DFT results

When CsGaSe2 in C2/c is calculated with DFT (PBEsol), the volume is 33 Å³ per atom.
When tetragonal BaSrCuO$_{2}$Se in No. 139 is calculated with PBEsol+DMFT, the calculated electronic band gap is 0.0 eV.
We ran DFT (LDA) on tetragonal NaRbK$_{2}$OI$_{2}$ in No. 107 (remark: without LO-TO splitting) and found that its highest-frequency Γ mode without LO–TO splitting is 358 cm^-1.
We ran DFT (PBEsol) on orthorhombic SrIn$_{2}$O$_{4}$ in No. 40 and found that its volume is 17 Å³ per atom. Measurements on SrIn2O4 (Pnma) find a volume of 13.10 Å³/atom (diffraction).
When BeZn3S4 in I-42m is calculated with DFT (PBEsol), the bulk elastic modulus is 84 GPa.
We ran PBEsol+DMFT on cubic LiVCoAl in No. 216 (+2.4% biaxial strain in the (001) plane, other dimensions held) and found that its calculated electronic band gap is 0.2 eV.
When tetragonal LaEu$_{3}$Fe$_{4}$C$_{4}$ in No. 107 is calculated with MACE-MPA-0 (machine-learned potential) (remark: doubtful: it relaxed to a cell whose proportions differ from the given one's by over 8%), the elastic constant C$_{44}$ is 25.25 GPa, the ν (Hill average) is 0.278, the polycrystalline longitudinal sound velocity is 4.285 km s⁻¹, the transverse wave speed c$_{T}$ in a polycrystalline solid is 2.375 km s⁻¹ and the elastic Debye temperature θ$_{D}$ is 304.9 K.
When rhombohedral ZnIn$_{2}$SiO$_{6}$ in No. 148 is calculated with SCAN+rVV10 (remark: doubtful), the orientationally averaged effective hole mass (harmonic average) is 1.455 m₀.
When tetragonal Sc$_{2}$MnFeAu$_{8}$ in No. 139 is calculated with hybrid DFT (HSE06), the calculated electronic band gap is 0.0 eV.
When rhombohedral Zr$_{2}$VMo in No. 166 is calculated with DFT (LDA), the calculated electronic band gap is 0.0 eV.
When hexagonal HgZnSSe in No. 186 is calculated with DFT (r2SCAN), the orientationally averaged effective hole mass (harmonic average) is 0.194 m₀.
When Rh3Ge2 in P-3m1 is calculated with DFT (r2SCAN), the near-Fermi-level density of states (DOS, window half-width ≈ 0.2 eV) is 0.269 states/eV per atom, the orientationally averaged unscreened plasma frequency is 5.235 eV, the Drude ħω_p (ab-plane component) is 5.313 eV, the ω$_{p}$ ∥ c is 5.073 eV, the bulk resistivity × MFP, directional mean is 14.59 10⁻¹⁶ Ω m² and the in-plane ρ$_{0}$ × λ (⊥ c) is 14.67 10⁻¹⁶ Ω m².
When tetragonal HfZrCdAg in No. 99 is calculated with PET-MAD-S 1.6 (machine-learned potential) (remark: doubtful: it relaxed to a cell whose proportions differ from the given one's by over 8%), the bulk elastic modulus is 84 GPa.
We ran GAM on orthorhombic Pt$_{5}$Cd in No. 65 and found that its near-Fermi-level density of states (DOS, window half-width ≈ 0.2 eV) is 1.109 states/eV per atom.
When CaZnGa3 in I-4m2 is calculated with DFT (PBEsol), the near-Fermi-level density of states (DOS, window half-width ≈ 0.2 eV) is 0.199 states/eV per atom, the G$_{H}$ is 39.09 GPa, the E$_{Hill}$ is 97.31 GPa, the elastic constant C$_{11}$ is 103.3 GPa, the elastic constant C$_{12}$ is 38.64 GPa and the elastic constant C$_{13}$ is 36.65 GPa.
When monoclinic In$_{4}$NAs$_{3}$ in No. 8 is calculated with HISS, the volume is 24 Å³ per atom.
When Ba3Al2Zn in P4/mmm is calculated with DFT (PBEsol), the frequency of the lowest Γ-point optical mode (negative values denote imaginary frequencies) is 54.52 cm^-1.
When tetragonal SrAgO$_{2}$ in No. 123 (+1.6% uniaxial strain along [001], other dimensions held) is calculated with hybrid DFT (HSE06), the calculated electronic band gap is 0.0 eV.
We ran DFT (PBEsol) on monoclinic ordered In0.25Ga0.25Al0.5P in Cm, monoclinic (remark: without LO-TO splitting) and found that its highest-frequency Γ mode without LO–TO splitting is 440 cm^-1.
We ran DFT (LDA) on monoclinic Ba$_{2}$CaNbO$_{6}$ in No. 12 (remark: doubtful: it includes the strain energy of another functional's geometry) and found that its formation energy is -3.1 eV atom⁻¹.
We ran PET-OMAD-S (machine-learned potential) on Ga5Al3As8 in R3m and found that its volume is 23 Å³ per atom.
We ran hybrid DFT (HSE06) on delafossite ScCuO$_{2}$ in No. 166 (+1% biaxial strain in the (11-20) plane) and found that its calculated direct band gap is 3.693 eV, its elastic strain energy is 2.679 meV atom⁻¹ and its mean in-plane stress σ$_{∥}$ (positive = tensile) is 3.318 GPa. Experiment gives unstrained ScCuO2 (3-layer polytype, R-3m) an optical gap of 3.88 eV (powder, UV-vis absorption spectra).
We ran HSE12s+SOC on tetragonal AlAgCu$_{2}$ in No. 99 and found that its calculated electronic band gap is 0.0 eV.
We ran DFT (PBEsol) on rhombohedral La$_{2}$Rh$_{3}$Ge in No. 166 (-4.5% biaxial strain in the (0001) plane) (remark: without LO-TO splitting) and found that its highest-frequency Γ mode without LO–TO splitting is 286 cm^-1.